Computed values

r2SCANh predicts that Ca15BaGe16O48 [Cm, #8] has a theoretical band gap E_g of 3.53 eV.

r2SCAN predicts that La4Sb2O(112) [I4/mmm, #139] (remark: on (112), next to La) has a r2SCAN NH3* dissociation barrier of 0.66 eV, a r2SCAN final-state (FS) energy of NH3 split into neighbouring adsorbates of -2.16 eV and a transition-state energy E_TS for dissociative adsorption of NH3 (r²SCAN) of -0.213 eV.

r2SCAN predicts that Ni2CoTi [Amm2, #38] has a shear modulus of elasticity of 99 GPa and a Young's modulus of 255 GPa.

r2SCAN predicts that Mo32Si16S [I-42m] (no spin) has a V/N of 14.5 Å^3/atom.

r2SCAN+rVV10 predicts that the (31-40) surface of MoTe [P63/m] has a specific surface energy of 0.18 J m⁻².

r2SCAN gives Ga7Gd24BO48 [Cm, #8] a K_0 of 142 GPa.

HSE06 gives Cd3ZnS4 [Pmn21] a theoretical E_g^dir of 2.40 eV and a theoretical band gap including spin-orbit coupling of 2.38 eV.

r2SCAN+rVV10 predicts that Sb2AsTe [R-3m] has a shear modulus of elasticity of 15 GPa and a Young's modulus of 43 GPa.

r2SCAN predicts that BeNi3Ti2(10-11) [P63/mmc, #194] has an electron work function of 3.75 eV.

r2SCAN gives KZn4As2P [P4/mmm] a formation energy of -0.40 eV per atom.

r2SCAN gives ZnCu2SiSe2S2 [C2, #5] an ionisation energy of a hydrogen-like donor of 29.2 meV, an effective donor Bohr radius a_D of 25.4 Å and a static permittivity ε_s in the screened Coulomb potential of a point charge of 9.7.

r2SCAN predicts that Sn3CuSr2 [Cm, #8] has a magnetic moment per atom of 0.00 Bohr magnetons per atom.

PBEsol predicts that Cu4TlSe3 [P4/mmm, #123] has a ρ of 7.79 g/cm³ and a DOS at the Fermi level of 0.33 per eV per atom.

r2SCAN predicts that the (20-1) surface of Tl3Cu3Ta2S8 [C2] has a specific surface energy of 0.15 J m⁻².

r2SCAN+D4 gives SiTe [Pnma] a K_0 of 22 GPa.

PBEsol predicts that MoN [P63/mmc, #194] has a shear modulus of elasticity of 232 GPa and a Young's modulus of 579 GPa. In experiments on MoN (P63mc), the shear modulus is 190 GPa (ultrasonic sound velocities).

HSE06 predicts that FePO4-II has a theoretical E_g^dir of 3.45 eV, a ρ of 3.84 g/cm³ and a ΔE vs. competing phases of 41 meV per atom. In experiments on it, the density is 3.86 g/cm³ (ε, average of three determinations, metastable high-pressure phase, crystal structure).

r2SCAN+rVV10 gives NaSnSbTe3 [Imm2] a formation energy of -0.45 eV per atom.

r2SCAN+rVV10 gives PdNa2F5 [C2/c, #15] a largest local moment of 0.57 μB, a magnetization of 0.00 T and an energy of the lowest non-ferromagnetic order relative to the ferromagnetic state of -52 meV per magnetic atom.

r2SCAN predicts that Rh2Ni [Immm, #71] has a formation energy of 0.04 eV per atom.

r2SCAN gives Hf15SrSi16 [Cm, #8] a V/N of 17.4 Å^3/atom.

r2SCAN+U gives SnCo5Sr12Si12O42 [P1, #1] (remark: the magnetic order is undecided) a largest local moment of 2.52 μB, a magnetization of 0.03 T and an energy of the lowest non-ferromagnetic order relative to the ferromagnetic state of -2 meV per magnetic atom.

a hydrogen-like model (on r2SCAN+rVV10's band mass) gives a lithium interstitial in InHg2CuSe4 [Cm, #8] (remark: a hydrogen-like estimate) an E_C − E_D of 0.01 eV and a deepest defect transition level, from the nearer of the VBM and CBM of 0.01 eV.

RPBE predicts that WGe2(102) [Pnma, #62] has a specific surface energy of 1.38 J m⁻².

r2SCAN+rVV10 predicts that CaPd2PH [Cmcm] has a V/N of 14.6 Å^3/atom.

r2SCAN predicts that RbVO3 [Pbcm] has a shear modulus of elasticity of 14 GPa and a Young's modulus of 35 GPa.

r2SCAN+rVV10 predicts that pyrite-type IrO2 has a V/N of 9.6 Å^3/atom. When IrO2 (P42/mnm) is measured, the volume is 10.68 Å³/atom (diffraction).

r2SCAN gives Ru3HfB(111) [Pm-3m, #221] a specific surface energy of 2.83 J m⁻².

r2SCAN+rVV10 predicts that CaNi3Ga2 [P6/mmm] has a V/N of 14.7 Å^3/atom.

r2SCAN gives Ru2Ti3 [P4/mmm, #123] a formation energy of -0.66 eV per atom.

HSE06 gives Mg(SH)I [P63mc] a theoretical band gap E_g of 4.30 eV.

r2SCAN+rVV10 gives MgZn2O3 [Cmc21] a formation energy of -2.08 eV per atom.